Formula; Space group; Case; experiment; Theory; Remark; Result
alpha-caesium chloride; -; -; shear modulus 10 GPa (cubic, polycrystal, 293 K), Young's modulus 25.17 GPa (CsCl structure, polycrystal, 298 K, Voigt-Reuss-Hill average of single-crystal constants, from single-crystal elastic constants), Poisson's ratio 0.27, C11 36.4 GPa (cesium chloride), C12 8.89 GPa (single crystal, 300 K); DFT (PBEsol); -; "G_iso 10.8 GPa; Young's modulus (isotropic average) 27.2 GPa; isotropic Poisson ratio ν 0.256; stiffness matrix element C11 37.6 GPa; stiffness matrix element C12 9.0 GPa; stiffness matrix element C13 9.0 GPa"
lanthanum calcium oxoborate (Ca4LaO(BO3)3); Cm; -; volume 13.01 Å³/atom (diffraction); BEEF-vdW; -; V/N 13.4 Å^3/atom
In3Ru; P4_2/mnm; -; -; r2SCAN meta-GGA; -; calculated smallest valence-to-conduction band separation at the same k-point 0.77 eV
spessartine (Al2Mn3O12Si3); -; -; volume 9.78 Å³/atom (205 K, diffraction); PBE0; -; V/N 9.8 Å^3/atom
Ba2GaSe4; P2_1/c; -; -; vdW-DF-cx; -; V/N 29.7 Å^3/atom
rock-salt barium monosulfide; -; -; static permittivity 11.3; r2SCAN+D3; -; static dielectric constant κ 12.7
chalcopyrite silver indium disulfide; I-42d; -; band gap 1.9 eV (chalcopyrite); r2SCAN meta-GGA; -; calculated bandgap energy 0.82 eV
rock-salt hafnium(III) nitride; Fm-3m; -; shear modulus 202 GPa (cubic), Young's modulus 420 GPa (ceramic, 298 K, stoichiometric, porosity unknown), Poisson's ratio 0.25 (cubic), C11 679 GPa (rock salt), C12 119 GPa (rock salt); PBE+D3; -; "G_iso 161 GPa; Young's modulus (isotropic average) 405 GPa; isotropic Poisson ratio ν 0.257; stiffness matrix element C11 617 GPa; stiffness matrix element C12 108 GPa; stiffness matrix element C13 108 GPa"
dicalcium germanide (Ca2Ge); Pnma; -; -; r2SCAN+rVV10; -; ΔHf -0.73 eV per atom
zinc-blende boron monophosphide; -; -; highest zone-centre phonon 794 cm⁻¹ (zinc blende, 300 K, Raman scattering); revPBE; without LO-TO splitting; highest phonon wavenumber at q = 0 (without LO–TO splitting) 793 cm⁻¹
CoZr2; I4/mcm; -; a = 6.36, c = 5.514 Å (303 K, powder XRD); revPBE; -; "lattice parameter along the a axis 6.361 Å; lattice parameter c 5.570 Å"
AlH3; R-3c; -; a = 4.449, c = 11.804 Å (powder); r2SCAN meta-GGA; -; "lattice parameter along the a axis 4.434 Å; lattice parameter c 11.761 Å"
CsTmCdTe3; Cmcm; -; band gap 2.01 eV (orthorhombic); DFT-LDA; 4f levels left out; calculated bandgap energy 1.24 eV
LiH; Fm-3m; on the r2SCAN structure; -; QSGW with the vertex; -; calculated bandgap energy 5.59 eV
paraelectric SbSI; Pnma; -; -; revPBE+D3; -; "stiffness matrix element C33 41.7 GPa; stiffness matrix element C44 33.6 GPa; stiffness matrix element C66 16.7 GPa"
GdFeO3; Pnma; -; band gap 2.18 eV (powder, UV-vis diffuse reflectance); HSEsol; -; calculated bandgap energy 3.53 eV
Co2MnGe; Fm-3m; -; ordered moment 0.93 μB (for Co, XMCD), ordered moment 3.61 μB (for Mn, spin moment, neutron scattering); vdW-DF-cx; -; "spin moment per Co atom 1.03 Bohr magnetons; spin moment per Mn atom 2.94 Bohr magnetons"
D03 Fe3Ga; -; -; -; rev-vdW-DF2; -; compression modulus 186 GPa
BaNd2O10Ti3; P2_1/m; at the r2SCAN+D4 geometry; -; r2SCAN meta-GGA; "it relaxed far from the starting structure; of the electrons alone, at long wavelengths"; "RI 2.21; double refraction 0.0867"
AlB2-type erbium disilicide; -; -; a = 3.78 Å (hexagonal); r2SCAN meta-GGA; -; "lattice parameter along the a axis 4.053 Å; lattice parameter c 3.898 Å"
neodymium aluminum oxide (NdAlO3); R-3c; -; -; HSEsol; 4f levels left out; calculated smallest valence-to-conduction band separation at the same k-point 5.79 eV
manganese selenophosphate (MnPSe3); R-3; -; -; HSE06 hybrid DFT; -; V/N 26.8 Å^3/atom
2H-molybdenum(IV) selenide; -; -; formation enthalpy -234.4 kJ/mol (298 K, fluorine combustion calorimetry); HSE06 hybrid DFT; -; ΔHf -0.76 eV per atom
fcc calcium metal; Fm-3m; -; longitudinal speed of sound 4180 m/s, or 4.18 km/s (fcc (A1), 348 K), transverse speed of sound 2.49 km/s, Debye temperature 230 K (fcc, 298 K, calorimetric); r2SCAN+rVV10; -; "longitudinal sound speed 4.39 km/s; transverse acoustic velocity 2.41 km/s; Debye temperature θD 219 K"